DFT results

r2SCAN meta-GGA run on Hf₂OsIn (P4/mmm, tetragonal) finished: volume = 19.6 Å³/atom
r2SCAN meta-GGA run on defect chalcopyrite HgGa₂Se₄, +1% uniaxial strain along [001] finished: volume = 26.2 Å³/atom
MS1 run on CeSF (P63/mmc) finished: volume = 18.9 Å³/atom; vs expt.: CeSF (P4/nmm): volume = 18.58 Å³/atom (diffraction)
r2SCAN+D3(BJ) run on C₄Cl₃CoO₄Si (R3, rhombohedral), +1.5% uniaxial strain along [11-20] finished: volume = 18.8 Å³/atom
r2SCAN meta-GGA run on TmMn₂Ge₂ (I4/mmm, tetragonal) (remark: doubtful) finished: volume = 18.5 Å³/atom
DFT (PBEsol) run on Ru₂B₃ (P6₃/mmc, hexagonal), +1% biaxial strain in the (11-20) plane finished: volume = 9.3 Å³/atom; vs expt.: unstrained Ru2B3 (P63/mmc): volume = 9.36 Å³/atom (diffraction)
r2SCAN meta-GGA run on Ti2TaC (P63/mmc), at 20 GPa finished: volume = 13.0 Å³/atom
MACE-MPA-0 (machine-learned potential) run on Mg₂HfPb (P4/mmm, tetragonal) finished: volume = 22.1 Å³/atom
DFT (PBEsol) run on FeCo (Pnma, orthorhombic) finished: volume = 10.9 Å³/atom; vs expt.: FeCo (Pm-3m): volume = 11.66 Å³/atom (diffraction)
PET-OMat-S (machine-learned potential) run on Ca6Sc2O (Fm-3m) finished: volume = 30.9 Å³/atom
PET-OMat-S (machine-learned potential) run on Pd₂CuPb (Pmmn, orthorhombic) finished: volume = 16.8 Å³/atom
SevenNet-0 (machine-learned potential) run on Hf₃Nb₂C₃N₂ (I4/mmm, tetragonal) finished: volume = 11.8 Å³/atom